Simulation summary

| Compound | Space group | System | Method | Remark | Result | measured |
|---|---|---|---|---|---|---|
| Zr2VN3 | P-3m1 | (10-10) surface, 8.1 Å film | DFT (PBEsol) | doubtful | density of states within about 0.2 eV of the Fermi level 0.511 states/eV per atom | - |
| Mn2NiSi | I-4m2 | - | PW91 | doubtful | density of states within about 0.2 eV of the Fermi level 0.798 states/eV per atom; mean Fermi velocity 1.786 10⁵ m/s; spin polarisation near the Fermi level 6.69 %; largest spin moment on one atom 1.639 μB | - |
| CoFeNbSi(110) surface | F-43m, #216 | 6.2 Å thin film | DFT-LDA | - | density of states within about 0.2 eV of the Fermi level 0.862 states/eV per atom; largest spin moment on one atom 0.016 μB | - |
| aluminium(111) surface | - | 4.7 Å thin film | DFT-LDA | doubtful | density of states within about 0.2 eV of the Fermi level 0.596 states/eV per atom | - |
| In | P63/mmc | - | WC | doubtful | density of states within about 0.2 eV of the Fermi level 0.456 states/eV per atom; mean Fermi velocity 10.33 10⁵ m/s | - |
| CsCl-type ruthenium monosilicide(110) surface | - | 8.3 Å thin film | DFT-LDA | doubtful | density of states within about 0.2 eV of the Fermi level 0.501 states/eV per atom | - |
| Fe2KAs2 | I4/mmm, #139 | - | DFT (PBEsol) | - | density of states within about 0.2 eV of the Fermi level 0.839 states/eV per atom; spin polarisation near the Fermi level -64.94 %; largest spin moment on one atom 0.824 μB | - |
| tungsten monocarbide | Cmcm, #63 | - | DFT (PBE) | - | density of states within about 0.2 eV of the Fermi level 0.426 states/eV per atom; mean Fermi velocity 7.066 10⁵ m/s | - |
| D019 MoCo3 | P63/mmc | (10-10) surface, 8.8 Å film | r²SCAN+rVV10 | doubtful | density of states within about 0.2 eV of the Fermi level 0.829 states/eV per atom; spin polarisation near the Fermi level -19.74 %; largest spin moment on one atom 1.813 μB | - |
| rutile vanadium(IV) oxide(001) surface | - | 4.2 Å thin film | WC | - | density of states within about 0.2 eV of the Fermi level 0.353 states/eV per atom; spin polarisation near the Fermi level 98.41 %; largest spin moment on one atom 0.777 μB | - |
| MnB2 | P6/mmm | - | DFT (PBE) | not the ground state | density of states within about 0.2 eV of the Fermi level 0.317 states/eV per atom; mean Fermi velocity 4.899 10⁵ m/s; spin polarisation near the Fermi level 0.68 %; largest spin moment on one atom 1.784 μB | ordered moment = 2.6 μB (powder, for Mn, neutron diffraction) |
| NiCoFe2(110) surface | P4/mmm, #123 | 8.1 Å thin film | DFT (PBEsol) | - | density of states within about 0.2 eV of the Fermi level 0.794 states/eV per atom; spin polarisation near the Fermi level -61.98 %; largest spin moment on one atom 2.878 μB | - |
| hcp Fe | P63/mmc | (0001) surface, 9.6 Å film | DFT (PBE) | doubtful | density of states within about 0.2 eV of the Fermi level 1.649 states/eV per atom | - |
| gallium monoselenide(10-10) surface | P63/mmc, #194 | 16.3 Å thin film | revPBE+D3(BJ) | - | density of states within about 0.2 eV of the Fermi level 0.296 states/eV per atom | - |
| PdAl | P213 | - | RPBE | - | density of states within about 0.2 eV of the Fermi level 0.263 states/eV per atom | - |
| SnCuInAg(100) surface | Pmn21, #31 | 6.2 Å thin film | PBEsol+D3(BJ) | doubtful | density of states within about 0.2 eV of the Fermi level 0.445 states/eV per atom | - |
| FeCo5 | P-6m2 | (11-20) surface, 7.4 Å film | DFT (PBEsol) | - | density of states within about 0.2 eV of the Fermi level 0.939 states/eV per atom; largest spin moment on one atom 2.844 μB | - |
| BiPdHf(110) surface | I4mm, #107 | 11.9 Å thin film | r²SCAN+SOC | - | density of states within about 0.2 eV of the Fermi level 0.627 states/eV per atom | - |
| TaNbC2 | P-6m2 | (11-20) surface, 9.1 Å film | DFT (PBE) | - | density of states within about 0.2 eV of the Fermi level 0.559 states/eV per atom | - |
| CuAg2Co(100) surface | Ama2, #40 | 6.5 Å thin film | DFT (PBEsol) | - | density of states within about 0.2 eV of the Fermi level 1.066 states/eV per atom; spin polarisation near the Fermi level -57.65 %; largest spin moment on one atom 1.648 μB | - |
| Li2Ca(100) surface | I4/mmm, #139 | 13.3 Å thin film | DFT (PBE) | - | density of states within about 0.2 eV of the Fermi level 0.805 states/eV per atom | - |
| TaW3 | Cmmm | - | rev-vdW-DF2 | - | density of states within about 0.2 eV of the Fermi level 0.372 states/eV per atom; mean Fermi velocity 7.542 10⁵ m/s | - |
| PtRu2(010) surface | Immm, #71 | 5.7 Å thin film | BLYP | - | density of states within about 0.2 eV of the Fermi level 1.477 states/eV per atom | - |
| SnNbS3Se | Cm, #8 | free-standing 2D crystal, 1L nanosheet | r²SCAN+SOC | - | density of states within about 0.2 eV of the Fermi level 0.177 states/eV per atom | - |
| NbLuSe6 | Pm, #6 | free-standing 2D crystal, 1L nanosheet | PBE+D3(BJ) | doubtful | density of states within about 0.2 eV of the Fermi level 0.223 states/eV per atom | - |
| rhombohedral elemental bismuth | - | - | r²SCAN+rVV10 | doubtful | density of states within about 0.2 eV of the Fermi level 0.056 states/eV per atom | - |
| NiTaSi2(100) surface | Pmn21, #31 | 8.2 Å thin film | DFT (PBEsol) | - | density of states within about 0.2 eV of the Fermi level 0.428 states/eV per atom | - |
| MoTi(010) surface | Cmmm, #65 | 11.6 Å thin film | DFT-LDA | - | density of states within about 0.2 eV of the Fermi level 1.173 states/eV per atom | - |
| lanthanum monoselenide | - | (001) thin film, thickness ≈ 9 Å, Gd substituted for the outermost La | PW91 | doubtful | density of states within about 0.2 eV of the Fermi level 1.350 states/eV per atom; spin polarisation near the Fermi level -71.13 % | - |
| ordered PtGe0.5Si0.5(010) surface | P21/m, #11 | 5.5 Å thin film | DFT (PBE) | - | density of states within about 0.2 eV of the Fermi level 0.491 states/eV per atom | - |
| Mo2WC3 | P-6m2, #187 | - | DFT (PBE) | - | density of states within about 0.2 eV of the Fermi level 0.183 states/eV per atom | - |
| PdTh(001) surface | Pnma, #62 | 5.8 Å thin film | DFT (PBEsol) | - | density of states within about 0.2 eV of the Fermi level 1.399 states/eV per atom | - |